Calculated properties

According to r2SCAN, Tm₂AlSi₂ (space group Immm) has a volume per atom of 19 Å^3/atom. In experiments on it, the volume is 19.32 Å³/atom (diffraction).
According to r²SCAN+rVV10, Mg₂Ga₂Te₅ (space group P-3m1) has a volume per atom of 30 Å^3/atom.
At the HSE06 level, Ba₁₆Hf₃Ti₁₂SiO₄₈ (space group I4mm) shows a volume per atom of 13 Å^3/atom.
According to r²SCAN+U, Ruddlesden-Popper bilayer calcium ruthenate has a volume per atom of 12 Å^3/atom.
At the r2SCAN level, niobium arsenide (NbAs) (space group Fm-3m) shows a volume per atom of 18 Å^3/atom. When NbAs (I41md) is measured, the volume is 17.39 Å³/atom (diffraction).
According to r2SCAN, Mg₁₆B₁₄₄PN₁₅ (space group R3m) has a volume per atom of 8 Å^3/atom.
According to r2SCAN, LaMn₂Ge₂ (space group I4/mmm) has a volume per atom of 20 Å^3/atom.
According to r²SCAN+U, BaFeTeO₆ (space group P312) has a volume per atom of 15 Å^3/atom.
According to r2SCAN, Ga₄Al₂O₉ (space group C2/m) has a volume per atom of 10 Å^3/atom.
At the r2SCAN level, La₄Pb₂C (space group I4/mmm) shows a volume per atom of 32 Å^3/atom.
At the r²SCAN+U level, CuNbO₃F (space group P-1) shows a volume per atom of 12 Å^3/atom. In experiments on it, the volume is 12.44 Å³/atom (diffraction).
According to r2SCAN, CaAuSn (space group Imm2) has a volume per atom of 24 Å^3/atom. Measurements on CaAuSn (Pnma) find a volume of 23.54 Å³/atom (diffraction).
At the HSE06 level, Rb₂ZnGeTe₄ (space group I-42m) shows a volume per atom of 35 Å^3/atom.
According to r2SCAN, Y2SnSe (space group I41/amd) has a volume per atom of 27 Å^3/atom.
According to r²SCAN+rVV10, Pd₂InSe₃ (space group P-3m1) has a volume per atom of 21 Å^3/atom.
At the r2SCAN level, mu-Nb₇Co₆ shows a volume per atom of 14 Å^3/atom.
According to r2SCAN, SrNb₃₁N₃₂ (space group Pm-3m) has a volume per atom of 11 Å^3/atom.
According to HSE06+D3, indium monosulfide (InS) (space group P6₃/mmc) has a volume per atom of 25 Å^3/atom. In the lab, InS (Pnnm) shows a volume of 23.29 Å³/atom (diffraction).
According to r²SCAN+U, FeCr8Mo7F48 (space group R-3) has a volume per atom of 13 Å^3/atom.
At the r2SCAN level, W₃Mn₂₀C₆ (space group R-3m) shows a volume per atom of 11 Å^3/atom.
At the r2SCAN level, MnRhGe (space group Ima2) shows a volume per atom of 15 Å^3/atom. In the lab, MnRhGe (Ima2) shows a volume of 14.71 Å³/atom (diffraction).
At the r²SCAN+rVV10 level, NiGe₃S₈F₄₈ (space group C2/m) shows a volume per atom of 14 Å^3/atom.
According to r2SCAN, Bi₁₂CuIn₃O₂₈ (space group C2) has a volume per atom of 14 Å^3/atom.
At the r2SCAN level, zircon-type terbium arsenate shows a volume per atom of 13 Å^3/atom. In the lab, it shows a volume of 13.33 Å³/atom (diffraction).